[HSE06] UPAs in P4/nmm, (100) surface, 3.8 Å film (remark: doubtful: a missing or small moment may come from starting with too little spin, or none): calculated smallest direct gap = 1.419 eV, largest spin moment on one atom = 0.000 μB
[HSE06] orthorhombic In3GaP3Sb(010) in Amm2, 12.5 Å film: calculated smallest direct gap = 0.737 eV
[WC] trigonal SrCu2Se2(11-20) in P-3m1, 6.2 Å film: calculated smallest direct gap = 0.870 eV
[r2SCAN] trigonal GeTe in P3m1, 2D sheet, 3 layers: calculated smallest direct gap = 1.192 eV
[HISS+SOC] In5AsSb4 in I-4, (100) surface, 20.3 Å film: calculated smallest direct gap = 0.963 eV
[HISS+SOC] orthorhombic MoO2Cl2 in Pmc2_1: calculated smallest direct gap = 3.669 eV
[HISS+SOC] CaGeSeO6 in P312: calculated smallest direct gap = 6.277 eV
[vdW-DF3-opt1] La2NSeF in C2/m: calculated smallest direct gap = 2.311 eV
[HSE06] monoclinic Sc3NO3(010) in P2_1/m, 7.8 Å film: calculated smallest direct gap = 2.816 eV
[HSE12] CsLiPbSe2, (001)-cut slab, about 10 Å thick (on the ordered crystal's own axes), with K for the outermost Cs: calculated smallest direct gap = 2.553 eV
[HISS] rhombohedral MgCd2HgTe4(11-20) in R3m, 9.2 Å film: calculated smallest direct gap = 2.343 eV
[r2SCAN+D3(BJ)] orthorhombic Lu2ZrO5(001) in Cmcm, 5.4 Å film: calculated smallest direct gap = 3.568 eV
[HSE06] tetragonal AcZn2VN4 in I-42m: calculated smallest direct gap = 2.776 eV
[r2SCAN] tetragonal Pb4GeTe5(100) in I4, 15.0 Å film: calculated smallest direct gap = 1.289 eV
[HSEsol] monoclinic YWN3(001) in C2/c, 11.6 Å film: calculated smallest direct gap = 2.594 eV
[evGW0@PBEsol] LaTlSeTe in R3m, (11-20) surface, 6.7 Å film: calculated smallest direct gap = 3.243 eV
[HSE06] tetragonal RbAgI2(100) in I-4m2, 9.0 Å film: calculated smallest direct gap = 3.455 eV
[HSE06] α-cristobalite GeO2 in P41212: calculated smallest direct gap = 5.402 eV [measured: GeO2 (rutile, P42/mnm): band gap = 4.6 eV (single crystal, spectroscopic ellipsometry)]
[HSE06] orthorhombic TeO2(100) in Ima2, 10.4 Å film (remark: doubtful: the cells may differ in a second way, such as a distortion that only some of them made, so their differences needn't come from the stated change): calculated smallest direct gap = 3.749 eV [measured: bulk TeO2 (alpha-TeO2 (paratellurite), P41212): smallest direct gap = 3.79 eV (powder, diffuse reflectance spectroscopy)]
[LDA] BeZnS2, (010) film, about 12 Å thick ({10-10} on the underlying hexagonal axes), with Se for the outermost S: calculated smallest direct gap = 2.574 eV
[r2SCAN] orthorhombic CaO2(001) in Immm, 11.4 Å film: calculated smallest direct gap = 2.552 eV
[HSE06+D3] monoclinic Hf2PtSe3Te3 in Cm, 2D sheet, 2 layers (remark: doubtful: the cells may differ in a second way, such as a distortion that only some of them made, so their differences needn't come from the stated change): calculated smallest direct gap = 0.818 eV
[r2SCAN+D3(BJ)-ATM+SOC] monoclinic KICl2(001) in C2/c, 4.3 Å film: calculated smallest direct gap = 2.878 eV
[HSE06] tetragonal Ag2GaBO4(100) in I-4, 12.1 Å film: calculated smallest direct gap = 2.307 eV
[PBEsol] hexagonal RbY2TlS4 in P-6m2: calculated smallest direct gap = 2.585 eV
[HSE06] tetragonal GeSi2(001) in I4_1/amd, 12.4 Å film, hydrogen-capped: calculated smallest direct gap = 1.540 eV
[PBEsol] monoclinic InGa2Al3P6(100) in C2, 17.6 Å film: calculated smallest direct gap = 1.099 eV
[HISS] Ag2GaBS4 in I-4, (100) surface, 11.0 Å film: calculated smallest direct gap = 2.696 eV
[optB88-vdW] rhombohedral AuAlS2 in R-3m: calculated smallest direct gap = 2.119 eV
[r2SCAN] tetragonal K2CdSnS4 in I-42m: calculated smallest direct gap = 2.738 eV
[r2SCAN] rhombohedral Al5PSb4(11-20) in R3m, 4.3 Å film: calculated smallest direct gap = 2.050 eV
[rVV10] TiSnPt2Se8 in Cm, sheet, 1 layer: calculated smallest direct gap = 0.513 eV